Calculated properties

[PBEsol] chalcopyrite copper gallium disulfide, +1.5% uniaxial strain along [100]: hole mass (harmonic mean over directions) = 0.341 m_e, energy relative to the unstrained cell = 0.795 meV/atom, uniaxial stress, positive in tension = 0.986 GPa [measured: unstrained CuGaS2 (I-42d): hole mass 0.69 m_e (single crystal, Hall-effect analysis)]
[PBEsol] trigonal CsInMo2O8 (cesium indium molybdenum oxide) (P-3m1), +2.4% uniaxial strain along [11-20], other dimensions held (remark: doubtful): hole mass (harmonic mean over directions) = 3.436 m_e
[rVV10] C6Cl4BrNO (P21) (remark: doubtful): hole mass (harmonic mean over directions) = 7.647 m_e
[LDA] monoclinic Cd4AtI7 (Cm) (remark: doubtful): hole mass (harmonic mean over directions) = 0.703 m_e
[PBEsol+D3(BJ)] SnS2 (Fd-3m), at 1 GPa: hole mass (harmonic mean over directions) = 0.679 m_e
[vdW-DF3-opt2] trigonal CsGeO6Cl (P312) (remark: doubtful): hole mass (harmonic mean over directions) = 5.274 m_e
[PBEsol] monoclinic Cd2Zr3O8 (cadmium zirconium oxide) (C2/m) (remark: doubtful): hole mass (harmonic mean over directions) = 1.716 m_e
[rVV10] carbon dioxide phase III: hole mass (harmonic mean over directions) = 2.768 m_e
[vdW-DF2] BaGa2Se4 (Cccm), +2.25% biaxial strain in the (010) plane, other dimensions held: hole mass (harmonic mean over directions) = 0.619 m_e, energy relative to the unstrained cell = 6.252 meV/atom, mean in-plane stress, positive in tension = 1.349 GPa
[r²SCAN] trigonal Sr3Al3Ge2TaO14 (P321), on the lattice of Sr3Ga3Ge2TaO14 (remark: doubtful): hole mass (harmonic mean over directions) = 3.062 m_e
[r²SCAN] monoclinic AgCNS, -1.5% biaxial strain in the (100) plane: hole mass (harmonic mean over directions) = 1.245 m_e, energy relative to the unstrained cell = 0.523 meV/atom, mean in-plane stress, positive in tension = -0.258 GPa
[HLE17] triclinic C16H22N2O4S (P1), at 4 GPa: hole mass (harmonic mean over directions) = 0.969 m_e